Calculated properties

| compound | space group | system | theory | volume [Å³ per atom] | observed |
|---|---|---|---|---|---|
| TiMo | Cmmm | +2% uniaxial strain along [001] | GGA-PBE | 16.0 | - |
| TiTaC2 | R-3m | - | SevenNet-0 (machine-learned potential) | 10.7 | - |
| Sc2InGaO6 | R3 | +1% biaxial strain in the (11-20) plane | GGA-PBEsol | 11.4 | - |
| orthorhombic Al2GaBN4 | Pmm2, No. 25 | - | LDA | 9.2 | - |
| trigonal Ga3InSe2S2 | P3m1, No. 156 | under uniaxial strain of +1.5% in the [1-100] direction | LDA | 23.3 | - |
| monoclinic Sn3NbS4Se4 | Pm, No. 6 | - | LDA | 23.6 | - |
| GeSb2S4 | I-4m2 | at 3 GPa | GGA-PBE | 22.5 | - |
| orthorhombic NiPtSi2 | Pmn21, No. 31 | under uniaxial strain of +3% in the [010] direction | CHGNet 0.3.0 (machine-learned potential) | 13.9 | - |
| trigonal AlGaSb2 | P3m1, No. 156 | - | PBE+D3(BJ) | 29.4 | - |
| hexagonal CoSc2SiN4 | P-6m2, No. 187 | - | GGA-PBEsol | 11.3 | - |
| ilmenite-type MnGeO3 | R-3 | +1.6% biaxial strain in the (0001) plane | rigid-ion Morse (force field) | 10.8 | unstrained MnGeO3 (Pbca): volume = 12.20 Å³/atom (diffraction) |
| monoclinic Al7Cu | C2/m, No. 12 | P = 3 GPa | PET-MAD-S 1.6 (machine-learned potential) | 14.7 | - |
| Nb3Ti2Si3 | P63/mcm | - | PET-OMAD-S (machine-learned potential) | 15.4 | - |
| monoclinic Ta3Hf3BC5 | Cm, No. 8 | - | GGA-PBEsol | 11.7 | - |
| monoclinic In3Ag3Ni4 | P2/m, No. 10 | biaxial ε_∥ = +0.75%, (100) plane | MACE-MPA-0 (machine-learned potential) | 17.6 | - |
| monoclinic NbTaTi2N4 | P2/m, No. 10 | P = 4 GPa | vdW-DF-cx | 9.9 | - |